bunsenite (NiO) by r2SCANh → atomic volume 9.0 Å^3/atom [experiment: volume 9.12 Å³/atom (diffraction)]
EuTiO3 (Pm-3m) by DFT (PBE) → atomic volume 12.1 Å^3/atom [experiment: volume 11.91 Å³/atom (diffraction)]
Cs2Sb (Pnma) by HSEsol → atomic volume 46.9 Å^3/atom [experiment: volume 46.27 Å³/atom (diffraction)]
CdCl2-type CoCl2 (R-3m) by RPBE (remark: it relaxed far from the starting structure) → atomic volume 27.3 Å^3/atom [experiment: volume 21.09 Å³/atom (diffraction)]